Computed values

CoCu2Pt2 (R3m), uniaxially strained by +3% along [11-20], zero transverse strain by DFT (PBEsol) -> mean nearest-neighbour distance 2.575 Å, shortest Pt–neighbor distance in the first coordination shell 2.595 Å, maximum distance from Pt to its first-shell neighbors 2.745 Å
MoN2Ti (P-6m2) by LAK -> density of electronic states g(E) within roughly 0.2 eV on either side of the Fermi level 0.256 states/eV per atom, Fermi velocity averaged over the Fermi surface 2.224 10⁵ m/s
antifluorite potassium monoxide, uniaxial strain ε = -0.8% along [111] by PBE0@PBE -> calculated energy gap 4.09 eV
ZrS2 (I-42d) by DFT (PBEsol) -> calculated energy gap 1.89 eV; vs experiment: ZrS2 (P-3m1): band gap = 1.82 eV
CGeSn2 (P-4m2) by SevenNet-0 (machine-learned potential) (remark: doubtful: it relaxed to a cell whose proportions differ from the given one's by over 8%) -> ΔHf 0.62 eV atom⁻¹
HgP4Pd (Pc) by PW91 (remark: doubtful: the gap is so narrow that the bands may be inverted) -> electron effective mass 0.47 mₑ
B82 InNi2 by optB88-vdW (remark: doubtful: it includes the strain energy of another functional's geometry) -> ΔHf -0.03 eV atom⁻¹
tetragonal palladium monoxide by DFT (r2SCAN) -> compression modulus 181 GPa
PbS (P63mc) by r²SCAN+rVV10 -> volume 27.0 Å³/atom; vs experiment: PbS (Fm-3m): volume = 26.06 Å³/atom (250 K, diffraction)
magnetite (ferrosoferric oxide) (Fd-3m) by DFT (r2SCAN) (remark: not the ground state) -> net magnetic moment μ 2.00 μB/atom; vs experiment: saturation moment per atom = 0.586 μB (inverse spinel, low temperature)
Co5Fe8Pd3 (Cmm2) by DFT (PBE) -> length of lattice vector a 5.523 Å, unit-cell edge length b 8.410 Å, unit cell dimension c 8.590 Å, calculated density 8.828 g cm⁻³, mean nearest-neighbour distance 2.444 Å, shortest Fe–neighbor distance in the first coordination shell 2.396 Å
Si4TiW (F222) by MACE-MPA-0 (machine-learned potential) -> ΔHf -0.45 eV atom⁻¹
ordered Mg0.5Zn0.5O (R3m), pressurized to 2 GPa by PET-MAD-S 1.6 (machine-learned potential) -> volume 11.6 Å³/atom
Al2InNi (P2/m), +2.4% (001) biaxial strain, out-of-plane dimension fixed by PET-OMAD-S (machine-learned potential) -> elastic strain energy 9.359 meV per atom, mean in-plane stress (negative in compression) 3.582 GPa
O8Ta3W (Cmmm) by PET-OMat-S (machine-learned potential) -> G_VRH 94.53 GPa, isotropic Young's modulus in the Voigt–Reuss–Hill (VRH) scheme 247.9 GPa, Poisson's ratio (Voigt–Reuss–Hill average) 0.311, polycrystalline longitudinal sound velocity 5.973 km/s, polycrystalline transverse sound velocity 3.128 km/s, elastic-constant Debye temperature TD 452.0 K
MoN2Ti3 (Imm2), ε_biax = -2% in the (100) plane by DFT (r2SCAN) -> volume 12.2 Å³/atom
Ba2O6SnZr (Fm-3m), lattice parameters set to Sr2ZrSnO6 values by vdW-DF-C09 -> calculated energy gap 4.42 eV; vs experiment: unstrained BaZr0.5Sn0.5O3 (alloy, Pm-3m): band gap = 4.2 eV (UV-vis diffuse reflectance at room temperature)
CaGa2O6Pb (R-3), pressurized to 3 GPa by DFT (PBEsol) -> electron effective mass 0.37 mₑ
LiGaI4, sheet by AM05 -> ionization energy 5.78 eV
Co5Pd (Amm2), ε_biax = +3% in the (001) plane by SCAN -> net magnetic moment μ 1.60 μB/atom
carbon, isolated sheet, uniaxial strain of +3% parallel to the shortest primitive vector, no Poisson relaxation by DFT (PBE) -> elastic strain energy 22.77 meV per atom, uniaxial stress (tension positive) 9.797 N/m
cubic RbCdF3 (Pm-3m), +1.5% shear strain between [001] and [110] by PBE+SOC -> electron effective mass 0.43 mₑ
TaW2N3 (P-62c) by MACE-MPA-0 (machine-learned potential) -> volume 10.1 Å³/atom
ZrTi3S8 (C222), -1.5% biaxial strain in the (001) plane, other dimensions held by DFT (r2SCAN) -> mean nearest-neighbour distance 2.404 Å, shortest Zr–neighbor distance in the first coordination shell 2.496 Å, maximum distance from Zr to its first-shell neighbors 2.520 Å